In experiments on GaSe (P63/mmc), the band gap is 2.0 eV. HSE06 hybrid DFT gives β-GaSe (P63/mmc) a calculated electronic band gap of 1.88 eV.
r2SCAN meta-GGA predicts that KAgF₂ (I4₁/amd, #141) has a volumetric mass density of 4.58 g/cm³ and a cohesive energy (E_coh) of 3.40 eV per atom.
r2SCAN meta-GGA predicts that LuTaOs₂ (Pm3̄m, #221) has a shear modulus G of 118 GPa and a Young's modulus of elasticity of 299 GPa.
r²SCANh gives NaLi₃Cl₄ (I4̄2m, #121) an average volume per atom of 22.4 Å^3/atom.